Q: What does GGA-PBEsol give for CSi in Fmmm?
A: The volume is 11 Å³ per atom.
Experimentally, CSi (24-layer polytype, R3m) has a volume of 10.37 Å³/atom (diffraction).

Task: estimate the GGA-PBEsol result for ordered SnGe1.5Si0.5N4 in Cm (+1.2% uniaxial strain along [001]).
Answer: volume 11 Å³ per atom

Task: estimate the rev-vdW-DF2 result for InSc3O6 in Pm.
Answer: volume 13 Å³ per atom

Q: What does BLYP give for AlAsPTl in Pmm2?
A: The volume is 28 Å³ per atom.

Task: estimate the DFT-LDA result for GaBN2 in P-62m (at 0.5 GPa).
Answer: volume 11 Å³ per atom

Task: estimate the PET-OMat-S (machine-learned potential) result for Pb2ZrSnO6 in P4mm (-2.25% biaxial strain in the (100) plane).
Answer: volume 14 Å³ per atom

Task: estimate the CHGNet 0.3.0 (machine-learned potential) result for CoOPdSe in R3m (-0.75% uniaxial strain along [0001]).
Answer: volume 15 Å³ per atom

Task: estimate the GGA-PBEsol result for PdNi in R-3m.
Answer: volume 13 Å³ per atom

Task: estimate the rVV10 result for MgO in Fm-3m.
Answer: volume 10 Å³ per atom
Measurements on MgO (Fm-3m) find a volume of 9.34 Å³/atom (296 K, diffraction).

Q: What does PET-MAD-S 1.6 (machine-learned potential) give for Ge2RbRu2 in Fddd?
A: The volume is 22 Å³ per atom.

Task: estimate the MACE-MPA-0+D3(BJ) (machine-learned potential) result for CdCl2 in R-3m.
Answer: volume 25 Å³ per atom
Experimentally, it has a volume of 24.94 Å³/atom (diffraction).

Q: What does PET-OMAD-S (machine-learned potential) give for Al2AsIn4P5 in Pm?
A: The volume is 24 Å³ per atom.

Task: estimate the PET-OMat-S (machine-learned potential) result for ordered In0.2Ga0.8Sb in R3m (-1% biaxial strain in the (0001) plane).
Answer: volume 31 Å³ per atom

Q: What does GGA-PBEsol give for ordered W0.5Mo0.5O3 in I4/mmm (-0.75% biaxial strain in the (100) plane)?
A: The volume is 14 Å³ per atom.

Q: What does r²SCAN give for C2HfTa2V in Amm2 (at 6 GPa)?
A: The volume is 13 Å³ per atom.

Q: What does GFN1-xTB (tight binding) give for HfZrTi2Se8 in C222 (-1.5% biaxial strain in the (010) plane)?
A: The volume is 24 Å³ per atom.